{"compound": "Mg3BAsO3", "space_group": "#194", "method": "r2SCAN", "theoretical band gap [eV]": 1.35}
{"compound": "cubic BaF2", "space_group": "Fm-3m", "system": "-0.8% biaxial strain in the (110) plane", "method": "LMBJ", "theoretical direct band gap [eV]": 10.14, "experiment": "unstrained BaF2 (Fm-3m): smallest direct gap = 11.0 eV (far-UV reflectance)"}